Within revPBE, Be₂BO₄H (space group Pbca) is found to have an a of 4.489 angstrom, a lattice parameter b of 10.076 angstrom and a cell length c of 12.458 angstrom. Measurements on it find a = 4.436, b = 9.654, c = 12.347 Å (diffraction, on the paper's own axes).
Within B3LYP, α-As (remark: it relaxed far from the starting structure; from a calculation that gave no moduli) is found to have a second-order elastic constant C11 of 64.7 GPa, a second-order elastic constant C12 of 11.2 GPa, a second-order elastic constant C13 of 0.2 GPa, a second-order elastic constant C33 of 0.2 GPa, a second-order elastic constant C44 of 0.0 GPa and a second-order elastic constant C66 of 26.8 GPa. In the lab, it shows a C11 of 123.6 GPa (α-As), a C12 of 19.7 GPa (α-As), a C13 of 64.3 GPa (trigonal, single crystal, 298 K), a C33 of 59.1 GPa (α-As), a C44 of 22.5 GPa (single crystal, ultrasonic pulse echo) and a C66 of 50 GPa (single crystal, ultrasonic pulse echo).
monoclinic Mo₂FeBi₃O₁₂ was studied in DFT (PBEsol) (remark: of the electrons alone, at long wavelengths), where its refraction index equals 2.56 and its birefringence magnitude equals 0.182.
Al₃U (space group Pm-3m) was studied in vdW-DF3-opt2, where its a equals 4.257 angstrom. Experiment gives it a = 4.264 Å (AuCu3-type cubic, quoted from earlier work).
Nowotny–Juza ZnLiN was studied in DFT (PBE), where its a equals 4.920 angstrom. In experiments on it, a = 4.877 Å (fluorite type).
Within MS2, cubanite (Fe₂CuS₃) is found to have a polycrystalline shear modulus G of 23.3 GPa, an orientation-averaged Young's modulus of 62.8 GPa, a Poisson's ratio (polycrystalline average) of 0.346, a second-order elastic constant C11 of 109 GPa, a second-order elastic constant C12 of 47.3 GPa and a second-order elastic constant C13 of 48.9 GPa.
NaYbS2 (space group R-3m) was studied in MS2, where its a equals 3.939 angstrom and its cell length c equals 19.461 angstrom. In experiments on it, a = 3.904 Å (tabulated as the in-plane octahedron edge).
Within r2SCAN meta-GGA, PrH2 (space group Fm-3m) is found to have a mean atomic volume of 14 Å^3/atom. As measured, it has a volume of 13.99 Å³/atom (diffraction).
defect chalcopyrite Ga₂ZnSe₄ (on the r2SCAN structure) was studied in DD-RSH-CAM with spin-orbit coupling, where its calculated direct gap Eg^dir equals 2.84 eV. When it is measured, the band gap is 2.47 eV (powder, 295 K, diffuse reflectance).
Within vdW-DF-cx, γ′-Fe₄N (space group Pm-3m) is found to have an a of 3.738 angstrom. As measured, it has a = 3.795 Å (antiperovskite, bulk).
Within DFT (PBEsol), PtTe (space group R-3m) is found to have an a of 3.964 angstrom and a cell length c of 19.828 angstrom. As measured, PtTe (R-3m) has a = 3.953, c = 19.794 Å (single crystal, 200 K, single-crystal X-ray diffraction).
zincblende BSb (on the r2SCAN structure) was studied in G₀W₀@PBE, where its calculated bandgap equals 1.2 eV.
Within revPBE+D3, alpha-MoO3 (space group Pnma) (remark: D3 may have made this false; the highest of several in any direction) is found to have a Γ-point LO phonon wavenumber of 1033 cm⁻¹.
Lu₅Si₃ (space group P6₃/mcm) was studied in r²SCAN0, where its ΔHf equals -0.8 eV per atom.
Within PBE0, epsilon-CoSi is found to have an a of 4.441 angstrom. In the lab, it shows a = 4.447 Å (FeSi type (B20), X-ray diffraction).
inverse spinel Fe₂MgO₄ (space group Imma) was studied in r2SCAN meta-GGA, where its polycrystalline shear modulus G equals 82.4 GPa, its orientation-averaged Young's modulus equals 215 GPa and its Poisson's ratio (polycrystalline average) equals 0.304. When Fe2MgO4 (alloy, Fd-3m) is measured, the shear modulus is 80.1 GPa (ultrasonics at 300 MPa).
NaCl-type InTe was studied in rev-vdW-DF2, where its ΔHf equals -0.3 eV per atom. In the lab, InTe (I4/mcm) shows a formation enthalpy of -17.2 kcal/mol, or -0.373 eV/atom (298 K).
vacancy-ordered double perovskite Rb₂TeBr₆ (space group Fm-3m) was studied in optB86b-vdW, where its ΔHf equals -1.1 eV per atom.
Within DFT (PBE), AsI₃ (space group R-3) (remark: it relaxed far from the starting structure) is found to have a mean atomic volume of 44 Å^3/atom. Experiment gives it a volume of 40.19 Å³/atom (diffraction).
monoclinic GaTlSe₂ (on the r2SCAN+rVV10 structure) was studied in LC-ωPBE, where its calculated bandgap equals 5.9 eV. Experimentally, it has a band gap of 1.93 eV (indirect).
Sn₃HgCs₂Se₈ (space group P2₁2₁2₁) (on the r2SCAN+rVV10 structure) was studied in HSE06 hybrid DFT, where its calculated bandgap equals 1.9 eV. In the lab, Sn3HgCs2Se8 (P212121) shows a band gap of 1.96 eV (orthorhombic).
Within PET-OMATPES (a learned potential that was trained on r²SCAN), at its own relaxed structure and not DFT's, scheelite-type WSrO₄ is found to have a mean atomic volume of 15 Å^3/atom.
Within RPBE, cubic CoKF₃ is found to have a ΔHf of -2.1 eV per atom.
Sn₂BaS₅ (space group Pccn) was studied in MS2, where its a equals 6.712 angstrom, its lattice parameter b equals 10.801 angstrom and its cell length c equals 11.505 angstrom. In the lab, it shows a = 6.674, b = 10.607, c = 11.394 Å (293 K, diffraction, on the paper's own axes).